Simulation summary

DFT-PBEsol run on TiNbO4 [I-4m2], at 7.5 GPa finished: lattice constant a = 3.909 angstrom, length of lattice vector c = 8.835 angstrom, density = 5.036 g/cm^3, avg. NN distance rNN = 1.965 angstrom, shortest O nearest-neighbour distance = 1.964 angstrom, longest O bond length in the first coordination shell = 2.015 angstrom
DFT-PBEsol run on Ni₃Fe [R-3m], at 3 GPa finished: lattice constant a = 2.446 angstrom, length of lattice vector c = 24.08 angstrom, density = 9.256 g/cm^3, avg. NN distance rNN = 2.446 angstrom, shortest Fe nearest-neighbour distance = 2.446 angstrom, longest Fe bond length in the first coordination shell = 2.453 angstrom
DFT (r2SCAN) run on δ-molybdenum mononitride [P6₃mc], -1.5% biaxial strain in the (0001) plane finished: lattice constant a = 5.663 angstrom, length of lattice vector c = 5.691 angstrom, density = 9.242 g/cm^3, avg. NN distance rNN = 2.137 angstrom, shortest Mo nearest-neighbour distance = 2.120 angstrom, longest Mo bond length in the first coordination shell = 2.216 angstrom; vs observed: unstrained MoN (hexagonal, N superlattice, P63mc): a = 5.725, c = 5.608 Å; unstrained MoN (phase not stated): density = 9180 kg/m³
DFT-PBEsol run on LaScTiBiO6 [Pm], at 2 GPa finished: lattice constant a = 5.150 angstrom, cell length b = 3.490 angstrom, length of lattice vector c = 7.685 angstrom, density = 6.452 g/cm^3, avg. NN distance rNN = 1.994 angstrom, shortest O nearest-neighbour distance = 1.794 angstrom
DFT-PBEsol run on CuAuSn8 [C222] (remark: doubtful: the k-mesh, or the interpolation on it, may be too coarse) finished: lattice constant a = 6.436 angstrom, cell length b = 11.61 angstrom, length of lattice vector c = 6.452 angstrom
DFT-PBEsol run on CaCu₂SnSe₄ [I-4] finished: lattice constant a = 5.817 angstrom, length of lattice vector c = 12.00 angstrom, density = 4.923 g/cm^3, avg. NN distance rNN = 2.481 angstrom
PBE+D3(BJ) run on ordered MoSe₁.₅Te₀.₅ [Pmm2], -0.75% biaxial strain in the (010) plane finished: lattice constant a = 3.308 angstrom, cell length b = 13.09 angstrom, length of lattice vector c = 5.719 angstrom, density = 7.460 g/cm^3, avg. NN distance rNN = 2.555 angstrom, shortest Se nearest-neighbour distance = 2.519 angstrom
DFT-PBEsol run on Be₂TaVB₂ [P-6m2] finished: lattice constant a = 3.203 angstrom, length of lattice vector c = 6.151 angstrom, density = 8.248 g/cm^3, avg. NN distance rNN = 2.031 angstrom
DFT-PBE run on Co₂Ni₂Cu₄Al₇ [P3m1] finished: lattice constant a = 4.051 angstrom, length of lattice vector c = 15.00 angstrom, density = 5.284 g/cm^3, avg. NN distance rNN = 2.439 angstrom, shortest Al nearest-neighbour distance = 2.392 angstrom, longest Al bond length in the first coordination shell = 2.973 angstrom
DFT (r2SCAN) run on PtBi2 [P31m] finished: lattice constant a = 6.629 angstrom, length of lattice vector c = 6.342 angstrom, density = 12.65 g/cm^3, avg. NN distance rNN = 2.786 angstrom, shortest Bi nearest-neighbour distance = 2.742 angstrom, longest Bi bond length in the first coordination shell = 2.850 angstrom; vs observed: a = 6.571, c = 6.171 Å (trigonal layered, noncentrosymmetric P31m, single crystal, single-crystal X-ray diffraction); PtBi2 (pyrite, Pa-3): density = 13.526 g/cm³ (298 K)
DFT (r2SCAN) run on Ti₃IrSi₄ [Pm], -0.5% biaxial strain in the (001) plane finished: lattice constant a = 4.890 angstrom, cell length b = 3.740 angstrom, length of lattice vector c = 6.262 angstrom, density = 6.500 g/cm^3, avg. NN distance rNN = 2.466 angstrom, shortest Ir nearest-neighbour distance = 2.470 angstrom
DFT-PBEsol run on NbMnSi [P-62m], -3% biaxial strain in the (0001) plane finished: lattice constant a = 6.175 angstrom, length of lattice vector c = 3.604 angstrom, density = 7.366 g/cm^3, avg. NN distance rNN = 2.432 angstrom, shortest Nb nearest-neighbour distance = 2.583 angstrom, longest Nb bond length in the first coordination shell = 2.884 angstrom; vs observed: unstrained NbMnSi (Fe2P type, P-62m): a = 6.416, c = 3.553 Å (293 K)